Calculated properties

PET-OMat-S (machine-learned potential) run on MgZn2PSb (P4mm) finished: atomic volume = 22.4 Å^3/atom
MACE-MPA-0 (machine-learned potential) run on NiCO3 (No. 167) (remark: not the ground state) finished: atomic volume = 9.2 Å^3/atom [experiment: volume 8.98 Å³/atom (diffraction)]